Computed values

r²SCAN+D3(BJ) gives trigonal InGaSbAs3 (space group P3m1, No. 156) a density of states within about 0.2 eV of the Fermi level of 0.147 states/eV per atom.
SevenNet-l3i5 (machine-learned potential) predicts that monoclinic PdPt3SiGe3 (space group Pm, No. 6) (-1.6% (010) biaxial strain) has an energy relative to the unstrained cell of 2.739 meV/atom and a mean in-plane stress, positive in tension of -1.635 GPa.
r2SCAN predicts that monoclinic ZrTa3Si4 (space group Pm, No. 6) has a volume of 15.7 Å³ per atom.
r²SCAN+rVV10 predicts that rhombohedral graphite (carbon) (initial space group C2/m) has a volume of 8.7 Å³ per atom. Measurements on it find a volume of 8.74 Å³/atom (diffraction).
MACE-MPA-0 (machine-learned potential) gives tetragonal La2Bi (space group I4/mmm, No. 139) (+2.25% biaxial (001) strain at constant perpendicular cell length) an energy relative to the unstrained cell of 10.76 meV/atom and a mean in-plane stress, positive in tension of 2.077 GPa.
PBE gives monoclinic Y2GaVO7 (space group Cm, No. 8) a volume of 14.8 Å³ per atom.
PBE predicts that FeSe (space group P63mc) (remark: not the ground state) has a net magnetic moment of 1.77 μB per atom.
LDA predicts that rhombohedral In2GaAl2N5 (space group R3m, No. 160) has a formation energy of -0.85 eV per atom.
Buckingham (force field) predicts that trigonal titanium dioxide (space group P3221, No. 154) (+0.8% (0001) biaxial strain) has an energy relative to the unstrained cell of 0.313 meV/atom and a mean in-plane stress, positive in tension of 0.287 GPa.
PBE predicts that monoclinic Pt4GeSi3 (space group Pm, No. 6) (uniaxial [010] strain of +0.8%) has a density of states within about 0.2 eV of the Fermi level of 0.245 states/eV per atom, an energy relative to the unstrained cell of 0.403 meV/atom and a uniaxial stress, positive in tension of 0.982 GPa.
r2SCAN predicts that CaSrRu2O6 (space group Imm2) has a net magnetic moment of 0.40 μB per atom.
r²SCAN+D3(BJ) gives trigonal InGaP2 (space group P3m1, No. 156) a hole mass (harmonic mean over directions) of 0.236 m_e.
LDA predicts that monoclinic IrCu3 (space group C2/m, No. 12) has a theoretical band gap of 0.00 eV.
PBE predicts that 14H-silicon carbide has a volume of 10.5 Å³ per atom. Measurements on it find a volume of 10.35 Å³/atom (diffraction).
SevenNet-l3i5 (machine-learned potential) predicts that orthorhombic InAlPAs (space group Pmm2, No. 25) has a formation energy of -0.40 eV per atom.
MACE-MPA-0 (machine-learned potential) gives Heusler Co2MnGa (space group Fm-3m, No. 225) (under uniaxial strain of +1.5% in the [110] direction, other dimensions fixed) an energy relative to the unstrained cell of 2.674 meV/atom and a uniaxial stress, positive in tension of 4.743 GPa.
PBEsol gives rhombohedral RuRh (space group R-3m, No. 166) a volume of 13.4 Å³ per atom.
PBE predicts that Ho4FeAs (space group P4/mcc) has a lattice constant a of 6.893 Å and a lattice constant c of 6.141 Å.
SevenNet-l3i5 (machine-learned potential) predicts that orthorhombic ScAlTe2H2 (space group Pmm2, No. 25) (remark: without LO-TO splitting) has a highest zone-center phonon frequency of 1839 cm⁻¹.
PBE+D3(BJ) gives tetragonal YCuF2Cl2 (space group P4mm, No. 99) (remark: doubtful) a formation energy of -2.32 eV per atom.
GFN1-xTB (tight binding) predicts that trigonal Mo2S3Se (space group P3m1, No. 156) (remark: doubtful: it relaxed to a cell whose proportions differ from the given one's by over 8%) has a mean electron effective mass of 0.80 electron masses.
LDA predicts that tetragonal AuPb2 (space group I4/mcm, No. 140) has a density of states within about 0.2 eV of the Fermi level of 0.385 states/eV per atom.
PBEsol predicts that a 2D form of PbSnGeTe4 (biaxial strain ε∥ = -0.8%) (remark: doubtful) has a work function of 5.13 eV.
r2SCAN predicts that low quartz (silica) (-0.75% (0001) biaxial strain) has a mean electron effective mass of 0.49 electron masses. Experimentally, SiO2 (amorphous) has an electron mass of 0.5 m_e (film, tunnelling effective mass, thermally grown thin oxide, Fowler-Nordheim tunnelling).
PBE predicts that WN (space group P63/mmc) has a density of states within about 0.2 eV of the Fermi level of 0.404 states/eV per atom and a mean Fermi velocity of 7.988 10⁵ m/s.
PBE predicts that Mn23B3C3 (space group R3m) has a volume of 9.8 Å³ per atom.
RPBE gives c-zirconia (under 3 GPa) a hole mass (harmonic mean over directions) of 0.714 m_e.
PBE+D3(BJ) predicts that rhombohedral antimony triiodide (+3% (0001) biaxial strain) has a theoretical band gap of 1.93 eV. Experiment gives unstrained SbI3 (R-3) a band gap of 2.1 eV (single crystal, 295 K, optical absorption).
PBEsol gives Sn7Si (space group P3m1) (+1.5% biaxial strain in the (0001) plane) a volume of 33.6 Å³ per atom.
GFN1-xTB (tight binding) predicts that trigonal WSSe (space group P-3m1, No. 164) (-2.4% (0001) biaxial strain) has a theoretical band gap of 1.40 eV. Experiment gives WSSe (P3m1) an optical gap of 1.84 eV (film, 1 layer, photoluminescence band centre).
PBEsol gives rhombohedral MnFeCo3Pt3 (space group R-3m, No. 166) a theoretical band gap of 0.00 eV.
HSE06@PBE predicts that B2NP (space group Amm2) (at 2 GPa) (remark: doubtful: the k-points may have missed a band edge, or a crossing of bands) has a theoretical band gap of 1.69 eV.